r2SCAN run on tetragonal Cu7 Pb1 Sn1 in P4/nmm, #129 finished: enthalpy of formation = 0.05 eV atom⁻¹
r2SCAN+U run on monoclinic Fe1 Li1 O4 Si1 in Pc, #7 finished: enthalpy of formation = -2.41 eV atom⁻¹
r2SCAN run on RbNaRuO3 in Cmcm finished: enthalpy of formation = -1.38 eV atom⁻¹
r2SCAN run on LaRe2B2 in I4/mmm finished: enthalpy of formation = -0.26 eV atom⁻¹
r2SCAN run on Na2S in P21/m finished: enthalpy of formation = -1.23 eV atom⁻¹; vs observed: Na2S (Fm-3m): formation enthalpy -365 kJ/mol (298 K, thermochemical tables)
r2SCAN+U run on monoclinic Cs1 Fe1 O4 Ti1 in C2, #5 finished: enthalpy of formation = -2.45 eV atom⁻¹
r2SCAN run on rhombohedral Co12 Cu3 Fe2 La2 in R3m, #160 finished: enthalpy of formation = -0.01 eV atom⁻¹
r2SCAN+U+rVV10 run on trigonal Br6 Li1 Mn1 Ru1 in P312, #149 finished: enthalpy of formation = -0.98 eV atom⁻¹
r2SCAN run on TlScS2 in P63/mmc finished: enthalpy of formation = -1.59 eV atom⁻¹
r2SCAN run on Ti4NiAl8 in Cmmm finished: enthalpy of formation = -0.46 eV atom⁻¹
r2SCAN+rVV10 run on RbYSe2 in R-3m finished: enthalpy of formation = -2.04 eV atom⁻¹
PBE run on tetragonal La1 Pt2 Sn2 in P4/nmm, #129 finished: enthalpy of formation = -0.88 eV atom⁻¹